SrCdP2O7 (space group P21/c, no. 14)
functional: r2SCAN with spin–orbit coupling
r²SCAN bandgap including SOC: 4.51 eV

ZrSe3 (space group Cmcm)
functional: r2SCAN with spin–orbit coupling
r²SCAN bandgap including SOC: 0.52 eV
experiment: ZrSe3 (P21/m): optical gap = 1.1 eV (for indirect transitions, at room temperature, from a Tauc plot of absorption, on a single crystal)

Cs2Ag2PdBr6 (space group C2/m, no. 12)
functional: r2SCAN with spin–orbit coupling
r²SCAN bandgap including SOC: 1.46 eV

Fr2YbI4 (space group I4/mmm)
functional: r2SCAN with spin–orbit coupling
r²SCAN bandgap including SOC: 0.52 eV